Calculated properties

Calculations on BiSI (space group Pnma) with HSE06+D3 yield a computed smallest direct band-gap energy E_g,dir of 2.45 eV, a ρ of 7.11 g cm⁻³ and an energy above the convex hull of competing phases of -30 meV/atom. Experimentally, it has a smallest direct gap of 1.63 eV (room-temperature photoluminescence peak) and a density of 6.6 g/cm³ (paraelectric phase I).
Calculations on LiPtCu2 (space group P4/mmm) with DFT (PBEsol) yield a net magnetization of 0.00 Bohr magnetons per atom.
With r²SCAN+rVV10, we obtain for cesium vanadium trioxide (space group Pbcm) a ρ of 4.13 g cm⁻³, an energy above the convex hull of competing phases of -22 meV/atom and a cohesive energy per atom of 5.44 eV/atom.
Calculations on antimony oxysulfide (space group P4/nmm) with DFT (r2SCAN) yield a DOS effective mass of electrons m_de of 2.84 m0, a lightest principal electron mass of 0.17 m0, a m*_e along the heaviest axis of 4.92 m0, a CB to CB+1 separation ΔE at the CBM k-point of 0.07 eV, a m*_DOS,h of 0.50 m0 and an effective hole mass m_h* along the direction of smallest mass of 0.04 m0.
With DFT (r2SCAN), we obtain for TaO(PO4) (space group Ama2) a d_h of 15.8 pC/N, a lowest principal piezoelectric d coefficient (E ∥ polar axis) of -5.6 pC/N, a maximum shear piezoelectric coefficient of 24.4 pC/N and a maximum thickness-shear electromechanical coupling coefficient k² of 24.2 %.
With r²SCAN+rVV10, we obtain for Ag3GeS3Cl (space group Cmc21) a ΔE_f of -0.35 eV/atom.
With DFT (r2SCAN), we obtain for KBaNbO4 (space group P4/nmm) a computed band gap of 2.04 eV.
Calculations on Si(OH)2F2 (space group P21/c) with r²SCAN+rVV10 yield a ρ of 3.02 g cm⁻³, an energy above the convex hull of competing phases of 21 meV/atom and a cohesive energy per atom of 4.76 eV/atom.
With the Bethe-Salpeter equation (on r²SCAN's bands), we obtain for NaMoO3F (space group P21/m) a BSE binding energy of the lowest singlet exciton of 2.442 eV, an energy offset ΔE of the lowest optically bright exciton from the lowest singlet state of 994 meV, a splitting between the lowest singlet and the first non-dark singlet of 0.000 meV, a total oscillator strength of the lowest bright exciton of 2.08 per nm³, a lowest bright exciton oscillator strength for optimally polarised light of 6.2 per nm³ and an exciton singlet–triplet splitting of 255.8 meV.
Calculations on double perovskite Ba2YSbO6 (space group Fm-3m) with hybrid DFT (HSE06) yield a computed band gap of 5.84 eV.
Calculations on alpha-LiAlO2 (space group R-3m) with DFT (r2SCAN) yield an ion-clamped dielectric constant of 2.91, a min. optical phonon freq. of 254 1/cm, a highest Γ-point phonon frequency including LO–TO splitting of 854 1/cm and a 1/ε_∞ − 1/ε_0 of 0.254.
With DFT (r2SCAN), we obtain for potassium methanoate (space group Imm2) a ΔE_f of -1.36 eV/atom.
Calculations on Sr2AlVO6 (space group Fm-3m) with hybrid DFT (HSE06) yield a computed smallest direct band-gap energy E_g,dir of 2.68 eV.
With r²SCAN+rVV10, we obtain for RaAg2GeSe4 (space group I222) an effective mass of electrons of 0.41 m0.
Calculations on β-cadmium(II) oxalate with r²SCAN, of the electrons alone, at long wavelengths yield a refractive index anisotropy (Δn) of 0.248 and a refractive index (RI) of 1.739.
With DFT (r2SCAN), we obtain for PbLu2S4 (space group Pnma) an ion-clamped dielectric constant of 7.31, a frequency of the lowest Γ-point optical mode of 17 1/cm, a highest Γ-point phonon frequency including LO–TO splitting of 345 1/cm and a mean infrared-active phonon frequency of 25 1/cm.
Calculations on RbBaBi (space group Pnma) with hybrid DFT (HSE06) yield a computed smallest direct band-gap energy E_g,dir of 1.12 eV, a ρ of 4.95 g cm⁻³ and an energy above the convex hull of competing phases of -44 meV/atom.
With hybrid DFT (HSE06), we obtain for BaGaH5 (space group F-43m) a computed smallest direct band-gap energy E_g,dir of 3.69 eV.
Calculations on La3Te4 (space group I-43d) with a learned potential, at 300 K with vibrations, on a structure that the potential relaxed and DFT didn't yield a MLIP atomic volume at room temperature with phonon contributions of 31.83 Å^3/atom. Experimentally, La3Te4 (I-43d) has a volume of 31.88 Å³/atom (diffraction).
With r²SCAN+rVV10, we obtain for ordered Ba0.5Sr0.5Bi3 (space group Fm-3m) a ρ of 9.46 g cm⁻³, an energy above the convex hull of competing phases of 47 meV/atom, a cohesive energy per atom of 2.96 eV/atom and a D(E_F) of 0.50 per eV per atom.
Calculations on Rb2Nb3Sn5I (space group P-6m2) with DFT (r2SCAN) yield a volume per atom of 35.9 Å^3/atom.
Calculations on TlInI2 (space group Amm2) with hybrid DFT (HSE06) yield a computed smallest direct band-gap energy E_g,dir of 1.97 eV.
With r²SCAN, of the electrons alone, at long wavelengths, we obtain for YGaO3 (space group P63/mmc) a refractive index (RI) of 1.975 and a refractive index anisotropy (Δn) of 0.016.
With DFT (LDA), we obtain for VMoB2 (space group Amm2) a TDDFT absorption depth at 30.4 nm of 11.2 nm, a TDDFT absorption depth at 58.4 nm of 6.4 nm, a TDDFT reflectance at 30.4 nm of 1.25 % and a TDDFT reflectance at 58.4 nm of 35.7 %.